{"formula": "NbRuRb₂O₆", "sg": "#148", "xc": "DFT-r2SCAN", "ρ [g/cm^3]": 4.77, "energy above the convex hull of competing phases [meV atom⁻¹]": 25, "cohesive energy (E_coh) [eV/atom]": 5.16}
{"formula": "V₃Li₂O₇", "sg": "#1", "xc": "DFT-r2SCAN", "formation enthalpy [eV/atom]": -2.53}
{"formula": "FeCo₂Sb₃O₁₂", "sg": "#18", "xc": "r²SCAN+U", "volume per atom [A^3/atom]": 10.8}
{"formula": "AlLaH₆", "sg": "#166", "xc": "DFT-r2SCAN", "volume per atom [A^3/atom]": 9.5}
{"formula": "Mn₃C (trimanganese carbide)", "sg": "#62", "xc": "DFT-r2SCAN", "volume per atom [A^3/atom]": 10.7}
{"formula": "NbTiSi", "sg": "#189", "xc": "DFT-PBE", "formation enthalpy [eV/atom]": -0.55}
{"formula": "VPO₄·H₂O", "sg": "#15", "xc": "DFT-r2SCAN", "volume per atom [A^3/atom]": 9.7}
{"formula": "BiNa₃O₃", "sg": "#160", "xc": "DFT-PBE", "computed direct band gap [eV]": 3.53}
{"formula": "Ba₃P₂S₈ (barium orthothiophosphate)", "sg": "#164", "xc": "r²SCAN+rVV10", "formation enthalpy [eV/atom]": -1.51}
{"formula": "EuCsI₃", "sg": "#62", "xc": "r²SCAN+rVV10", "computed direct band gap [eV]": 1.48}
{"formula": "PdIrSe2", "sg": "P42/m", "xc": "DFT-r2SCAN", "bulk modulus B [GPa]": 115}
{"formula": "TlRbBr₃", "sg": "#12", "xc": "r²SCAN+rVV10", "volume per atom [A^3/atom]": 32.7}
{"formula": "Be₂B₂O₅", "sg": "#46", "xc": "DD-r²SCANH", "computed energy gap [eV]": 9.63}
{"formula": "Sr₃Li₄Ge₂N₆", "sg": "#12", "xc": "HSEsol", "volume per atom [A^3/atom]": 12.5, "observed": "volume 12.94 Å³/atom (diffraction)"}
{"formula": "NiCuTl₂Cl₆", "sg": "#65", "xc": "DFT-r2SCAN", "net magnetic moment μ [μB per atom]": 0.00}
{"formula": "Au₂PdO₄", "sg": "#71", "xc": "DFT-HSE06", "computed direct band gap [eV]": 1.41}
{"formula": "Fe₅Li₂S₈", "sg": "#5", "xc": "DFT-r2SCAN", "volume per atom [A^3/atom]": 20.3}
{"formula": "Li₅CCl", "sg": "#123", "xc": "r²SCAN+rVV10", "net magnetic moment μ [μB per atom]": 0.00}
{"formula": "BiNb₂Ti", "sg": "#40", "xc": "DFT-r2SCAN", "ρ [g/cm^3]": 9.69, "cohesive energy (E_coh) [eV/atom]": 5.03, "D(EF) [per eV per atom]": 1.19}
{"formula": "GaNb₆Zr₃", "sg": "#123", "xc": "DFT-PBE", "G [GPa]": 17, "E [GPa]": 49}
{"formula": "InScTl₂Te₄", "sg": "#121", "xc": "DFT-HSE06", "computed direct band gap [eV]": 1.40}
{"formula": "Ni₃V₂O₈ (nickel orthovanadate)", "sg": "#166", "xc": "r²SCAN+U", "net magnetic moment μ [μB per atom]": 0.15}
{"formula": "Pt₂NaB₂", "sg": "#70", "xc": "DFT-PBE", "formation enthalpy [eV/atom]": -0.28}
{"formula": "γ''-Ni₃Nb", "xc": "DFT-PBE", "net magnetic moment μ [μB per atom]": 0.00}
{"formula": "BiOF", "sg": "I4mm", "xc": "DFT-PBE", "volume per atom [A^3/atom]": 16.3, "observed": "BiOF (P4/nmm): volume 14.66 Å³/atom (diffraction)"}
{"formula": "SnO", "sg": "Pbca", "xc": "DFT-PBE", "ρ [g/cm^3]": 5.01, "energy above the convex hull of competing phases [meV atom⁻¹]": 2, "cohesive energy (E_coh) [eV/atom]": 4.41, "observed": "SnO (P4/nmm): cohesive energy 833 kJ/mol, or 4.32 eV per atom (heats of formation); SnO (tP4, P4/nmm): density 6.45 g/cm³"}
{"formula": "GdAgIn6", "sg": "Fm-3m", "xc": "DFT-r2SCAN", "net magnetic moment μ [μB per atom]": 0.00}
{"formula": "MgBaSi", "sg": "#36", "xc": "DFT-r2SCAN", "volume per atom [A^3/atom]": 28.6, "observed": "MgBaSi (P4/nmm): volume 27.88 Å³/atom (diffraction)"}
{"formula": "Mn2Fe2GeP", "sg": "P-6", "xc": "DFT-r2SCAN", "formation enthalpy [eV/atom]": -0.36}
{"formula": "MnSbClF₄", "sg": "#2", "xc": "r²SCAN+rVV10", "computed direct band gap [eV]": 3.76}
{"formula": "NiCo2SiS4", "sg": "I-42m", "xc": "DFT-r2SCAN", "remark": "the magnetic order is undecided", "highest magnetic moment on any atom [Bohr magnetons]": 2.17, "spontaneous magnetization [T]": 0.51, "abs(P(EF)) [%]": 100, "ferromagnetic stabilization energy relative to the lowest competing magnetic order [meV per magnetic atom]": -0.1}
{"formula": "OsSBr₇", "sg": "#8", "xc": "r²SCAN+rVV10", "computed direct band gap [eV]": 0.57}